Computed values

Al$_2$CdGeP$_4$ (I$\bar{4}$, #82)
functional: r²SCAN
elastic shear modulus: 45 GPa
E-modulus: 115 GPa

dichromium carbide (Cr$_2$C) (P$\bar{3}$m1, #164), treated as non-magnetic
functional: r²SCAN
elastic shear modulus: 162 GPa
E-modulus: 405 GPa

rubidium niobate (RbNbO$_3$) (P4mm, #99)
functional: r²SCAN
elastic shear modulus: 32 GPa
E-modulus: 83 GPa

wulfenite (lead(II) molybdate)
functional: r²SCAN
elastic shear modulus: 26 GPa
E-modulus: 70 GPa
experiment: shear modulus 25 GPa (wulfenite, single crystal, 298 K, isotropic average), Young's modulus 66 GPa

PtSnO4 (P2/m)
functional: r²SCAN
elastic shear modulus: 92 GPa
E-modulus: 241 GPa

boron subphosphide (B$_6$P) (R$\bar{3}$m, #166)
functional: r²SCAN
elastic shear modulus: 203 GPa
E-modulus: 460 GPa
experiment: shear modulus 205 GPa (polycrystal, derived from nanoindentation modulus and X-ray bulk modulus), Young's modulus 454 GPa (polycrystal, nanoindentation)

IrNa$_2$O$_6$Sn (P2$_1$/c, #14)
functional: r²SCAN
elastic shear modulus: 83 GPa
E-modulus: 209 GPa

Be$_2$O$_7$Y$_2$Zr (C2/c, #15)
functional: r²SCAN
elastic shear modulus: 74 GPa
E-modulus: 191 GPa